Calculated properties

compound; space group; case; method; remark; result; experimental value
triclinic Ge₅SSe₂Te₂; P1; -; DFT (PBEsol); -; formation energy -0.18 eV atom⁻¹; -
tetragonal Pb₂HfTiO₆; P4mm; -; GW (G0W0 from PBE); -; computed band gap Eg 3.54 eV; -
orthorhombic Cd₄Mn₂O₇; Cmce; -; PBE+U; -; maximum atom-resolved spin moment 3.790 μB; -
monoclinic Ga₄O₃; P2₁/m; -; PBE+D3(BJ); -; V/N 13.3 Å^3/atom; -
monoclinic WNiSi₄; C2/m; -; DFT (PBE); -; "D_calc 6.822 g cm⁻³; mean nearest-neighbour (NN) spacing 2.375 Å; unit cell dimension a 12.89 Å; cell parameter along the b axis 3.529 Å; c lattice constant 7.597 Å; lattice parameter β (conventional cell) 90.32 °"; -
WMoO₆; -; sheet, +1.5% biaxial strain in its plane; DFT (r2SCAN); doubtful; conduction band minimum below the vacuum level 7.98 eV; -
cubic Na₃OI; Pm-3m; +1.2% biaxial strain in the (001) plane; DFT (LDA); -; computed lowest direct bandgap 2.189 eV; -
orthorhombic TiVN₂; Pmm2; -; SCAN; -; "electronic density of states near the Fermi level (within about 0.2 eV) 0.755 states/eV per atom; Fermi-surface average of vF 2.188 10⁵ m/s"; -
GaSe; -; sheet, +2.4% biaxial strain in its plane; DFT (PBE); -; conduction band minimum below the vacuum level 4.42 eV; -
α-Sn; Fd-3m; +1% biaxial strain in the (111) plane, other dimensions held; DFT (PBEsol); -; computed band gap Eg 0.00 eV; unstrained Sn (Fd-3m): band gap = 0 eV (at an unstated temperature)
cubic Fe; Fm-3m; +4.5% biaxial strain in the (110) plane; DFT (PBEsol); -; V/N 10.7 Å^3/atom; unstrained Fe (Fm-3m): volume = 11.58 Å³/atom (diffraction)
monoclinic InGaAl₂N₄; Pm; +0.75% uniaxial strain along [100]; DFT (PBEsol); without LO-TO splitting; highest-frequency Γ mode without LO–TO splitting 715 1/cm; -
beta′-MgAg; -; -; DFT (r2SCAN); without LO-TO splitting; highest-frequency Γ mode without LO–TO splitting 207 1/cm; -
KCo2Se2; I4/mmm; at 1.5 GPa; PET-OMat-S (machine-learned potential); -; V/N 19.6 Å^3/atom; -
trigonal InBSb₂; P3m1; -; revPBE; -; lowest zone-center optical phonon frequency (negative if imaginary) 36.68 1/cm; -
orthorhombic TiNbS₄; Cmmm; -; DFT (PBE); doubtful: it includes the strain energy of another functional's geometry; E − E(R-3m) -266.6 meV atom⁻¹; -
rhombohedral PtCu₃Al; R3m; -; EAM (force field); without LO-TO splitting; highest-frequency Γ mode without LO–TO splitting 268 1/cm; -
wurtzite GaN; P63mc; -; DFT (PBEsol); -; "C33 382.9 GPa; C44 92.23 GPa; Hill-averaged Poisson ratio 0.259; HV (empirical estimate) 16.34 GPa; speed of sound (longitudinal, polycrystalline) 7.376 km s⁻¹; polycrystalline transverse sound velocity 4.205 km s⁻¹"; C33 = 379 GPa (wurtzite), C44 = 105 GPa (single crystal, 300 K), Poisson's ratio = 0.18 (single crystal, 298 K), microindentation hardness = 12 GPa (300 K), longitudinal speed of sound = 7.8 km/s (from the single-crystal elastic constants), transverse speed of sound = 4.444 km/s (single crystal, average of measured single-crystal elastic constants)
orthorhombic PtPdNiSi; Pmc2₁; -; DFT (PBEsol); -; V/N 13.5 Å^3/atom; -
cubic Rb₄Ca₃CdCl₁₂; Im-3m; -0.75% uniaxial strain along [001]; HSE06@PBE; -; computed lowest direct bandgap 6.239 eV; -
PbSi3C4; P3m1; +1.5% uniaxial strain along [11-20]; DFT (PBE); -; "E(ε) − E(0) 2.802 meV atom⁻¹; uniaxial tensile stress (negative in compression) 4.807 GPa"; -
monoclinic K₂SnCl₆; -; -; DFT (LDA); doubtful; orientationally averaged effective hole mass (harmonic average) 1.941 m_e; -
trigonal Zr₂MoN₃; P-3m1; -; PET-OMat-S (machine-learned potential); -; V/N 11.4 Å^3/atom; -
Mg6Zn2GaN; P4/mmm; -; DFT (r2SCAN); -; V/N 20.1 Å^3/atom; -
monoclinic YScTa₂O₈; P2; -; DFT (PBEsol); -; computed band gap Eg 4.13 eV; -
rhombohedral Ge₃Si₃N₈; R-3m; +1.5% biaxial strain in the (0001) plane; hybrid DFT (HSE06); -; computed band gap Eg 3.68 eV; -
In2ScAlN4; Cm; -2% uniaxial strain along [100]; AM05; -; "orientationally averaged effective hole mass (harmonic average) 1.226 m_e; E(ε) − E(0) 3.053 meV atom⁻¹; uniaxial tensile stress (negative in compression) -3.370 GPa"; -
InScAl2S6; Cm; -; HSEsol; -; computed lowest direct bandgap 2.518 eV; -
Re₂Se₃S; -; sheet, on the lattice of Ta2Se3S; MS2; -; computed band gap Eg 0.00 eV; -
orthorhombic ZrTa₂Si₆; C222; -; LAK; -; electronic density of states near the Fermi level (within about 0.2 eV) 0.205 states/eV per atom; -
hexagonal Na₃Sb; P6₃/mmc; -; PET-MAD-S 1.6 (machine-learned potential); without LO-TO splitting; highest-frequency Γ mode without LO–TO splitting 207 1/cm; -
AuAlSe₂; -; sheet, +0.75% biaxial strain in its plane; PBE0@PBE; doubtful; ionization energy 6.13 eV; -